{"formula": "Lu5Ir2", "sg": "C2/c, monoclinic", "xc": "vdW-DF2", "remark": "doubtful: it includes the strain energy of another functional's geometry", "energy of formation [eV/atom]": -0.8}
{"formula": "Ru4CuAl5", "sg": "P4/m, tetragonal", "xc": "vdW-DF2", "remark": "doubtful: it includes the strain energy of another functional's geometry", "energy of formation [eV/atom]": -0.6}
{"formula": "Ni6GaAl5", "sg": "Cmmm, orthorhombic", "xc": "MACE-MPA-0 (machine-learned potential)", "energy of formation [eV/atom]": -0.6}
{"formula": "Li6VSbO8", "sg": "P2, monoclinic", "xc": "DFT-r2SCAN", "energy of formation [eV/atom]": -2.3}
{"formula": "Zr2TiN2", "sg": "C2/m, monoclinic", "xc": "optB88-vdW", "remark": "doubtful: it includes the strain energy of another functional's geometry", "energy of formation [eV/atom]": -1.7}
{"formula": "W3S7O2", "sg": "Cmmm, orthorhombic", "xc": "vdW-DF2", "remark": "doubtful: it includes the strain energy of another functional's geometry", "energy of formation [eV/atom]": -0.5}
{"formula": "Hf2Ni2GaBi", "sg": "I-42d, tetragonal", "xc": "DFT-r2SCAN", "energy of formation [eV/atom]": -0.5}
{"formula": "Ba2Y2Te3SeH2", "sg": "Fmmm, orthorhombic", "xc": "SG4", "energy of formation [eV/atom]": -1.3}
{"formula": "La3RhIn4", "sg": "Im-3m, cubic", "xc": "DFT-HSE06", "remark": "doubtful: it includes the strain energy of another functional's geometry", "energy of formation [eV/atom]": -0.3}
{"formula": "BaAg4Sb2", "sg": "P4_2/mnm, tetragonal", "xc": "r2SCAN+SOC", "remark": "doubtful: it includes the strain energy of another functional's geometry", "energy of formation [eV/atom]": -0.4}
{"formula": "MgCuAs", "sg": "P63mc", "xc": "r2SCAN+rVV10", "energy of formation [eV/atom]": -0.4}
{"formula": "Mg3Ru2PtSn3", "sg": "P-62m, hexagonal", "xc": "BEEF-vdW", "remark": "doubtful: it includes the strain energy of another functional's geometry", "energy of formation [eV/atom]": -0.3}
{"formula": "Hf2Zr2S3O3", "sg": "Cm, monoclinic", "xc": "DFT-r2SCAN", "energy of formation [eV/atom]": -2.4}
{"formula": "Ga2AlNP2", "sg": "I-4m2", "xc": "AM05", "remark": "doubtful: it includes the strain energy of another functional's geometry", "energy of formation [eV/atom]": -0.3}
{"formula": "FeSi2", "sg": "Cmce, orthorhombic", "xc": "SevenNet-0 (machine-learned potential)", "energy of formation [eV/atom]": -0.5, "measured": "formation enthalpy = -19.4 kcal/mol, or -0.28 eV/atom (β-lebeauite, 298 K)"}
{"formula": "La2YScO6", "sg": "P-6m2, hexagonal", "xc": "DFT-PBEsol", "energy of formation [eV/atom]": -3.3}
{"formula": "Ag8In3", "sg": "C2/m, monoclinic", "xc": "DFT-HSE06", "remark": "doubtful: it includes the strain energy of another functional's geometry", "energy of formation [eV/atom]": -0.1}
{"formula": "Zr2GaC", "sg": "R3m, rhombohedral", "xc": "DFT-r2SCAN", "energy of formation [eV/atom]": -0.8}
{"formula": "GaAs", "sg": "P42/mnm", "xc": "DFT-r2SCAN", "energy of formation [eV/atom]": -0.4, "measured": "GaAs (F-43m): formation enthalpy = -87.8 kJ/mol (at 298 K, by tin solution calorimetry)"}
{"formula": "Hf4Mn2Fe3Co3", "sg": "P-1, triclinic", "xc": "DFT-HSE06", "remark": "doubtful: it includes the strain energy of another functional's geometry", "energy of formation [eV/atom]": 0.0}
{"formula": "ordered Ga0.4Al0.6P0.5Sb0.5", "sg": "Cm, monoclinic", "xc": "DFT-HSE06", "energy of formation [eV/atom]": -0.4}
{"formula": "LaAu2GaSi", "sg": "P4/nmm, tetragonal", "xc": "DFT-PBEsol", "energy of formation [eV/atom]": -0.8}
{"formula": "ZnMoO4", "sg": "C2/m, monoclinic", "xc": "BEEF-vdW", "remark": "doubtful: it includes the strain energy of another functional's geometry", "energy of formation [eV/atom]": -1.9, "measured": "ZnMoO4 (P-1): formation enthalpy = -1139.7 kJ/mol"}
{"formula": "Ir3PtGa4", "sg": "P4/mmm, tetragonal", "xc": "MACE-MPA-0 (machine-learned potential)", "energy of formation [eV/atom]": -0.4}